Computed values

rigid-ion Morse (force field) run on MgNiTi2O6 (R3, #146) finished: lowest q = 0 optical phonon frequency ν_opt (minus sign if imaginary) = 180.6 cm⁻¹
GGA-PBEsol run on theta-Al2O3 (C2/m), -1% uniaxial strain along [001] finished: hole effective mass (harmonic mean over directions) = 4.181 mₑ, elastic strain energy = 0.909 meV per atom, uniaxial stress σ (positive in tension) = -2.890 GPa
GGA-PBEsol run on MgAl (Imma, #74) finished: volume per atom = 19.0 Å^3/atom
GGA-PBE run on RuB4 (Pnnm), +2.4% uniaxial strain along [100], other dimensions held finished: average distance from each atom to its closest neighbor = 1.811 angstrom, minimum first-shell coordination distance d_min of B = 1.733 angstrom, longest B bond length in the first coordination shell = 2.244 angstrom
GGA-PBE run on MoNi3Ge2Si2 (Pm, #6) finished: electronic DOS in a window of about ±0.2 eV centered on the Fermi energy = 0.523 states/eV per atom
PBE0@PBE run on Al2TeSe, 2D sheet, biaxial in-plane strain ε = +2% (remark: doubtful) finished: IP = 6.25 eV
GGA-PBE run on cubic NbN finished: electronic DOS in a window of about ±0.2 eV centered on the Fermi energy = 0.464 states/eV per atom, mean magnitude of the group velocity on the Fermi surface = 8.360 10⁵ m/s
GGA-PBE run on MnTe2 (Pa-3, #205), (110) plane strained biaxially by -1.5% finished: electronic DOS in a window of about ±0.4 eV centered on the Fermi energy = 0.746 states/eV per atom, spin polarization ratio near the Fermi energy = -26.10 %, largest atomic spin magnetic moment = 3.295 Bohr magnetons, elastic strain energy = 3.692 meV per atom, mean in-plane stress (negative in compression) = -1.388 GPa [measured: unstrained MnTe2 (cubic, Pa-3): ordered moment 5 μB (for Mn, 4.2 K)]
rev-vdW-DF2 run on AgInClBr (Amm2, #38), -1% uniaxial strain parallel to [100] finished: lattice parameter along the a axis = 3.906 angstrom, lattice parameter b = 4.099 angstrom, cell parameter along the c axis = 13.88 angstrom, crystallographic density Dx = 5.051 g/cm3, average distance from each atom to its closest neighbor = 2.784 angstrom, minimum first-shell coordination distance d_min of Ag = 2.614 angstrom
GGA-PBE run on LiLa2RuO6 (P21/c), -1.5% biaxial strain in the (100) plane (remark: not the ground state) finished: lattice parameter along the a axis = 5.572 angstrom, lattice parameter b = 5.690 angstrom, cell parameter along the c axis = 9.471 angstrom, crystallographic density Dx = 6.464 g/cm3, average distance from each atom to its closest neighbor = 2.064 angstrom, minimum first-shell coordination distance d_min of Ru = 1.960 angstrom [measured: LiLa2RuO6 (P21/c): a = 5.556, b = 5.598 Å (powder, 300 K, neutron diffraction, on the paper's own axes)]
PET-OMat-S (machine-learned potential) run on hcp Ru (P63/mmc), +1% biaxial strain in the (0001) plane, other dimensions held finished: lowest q = 0 optical phonon frequency ν_opt (minus sign if imaginary) = 188.6 cm⁻¹
DFT-LDA run on Janus SnSSe (P3m1, #156) finished: volume per atom = 23.3 Å^3/atom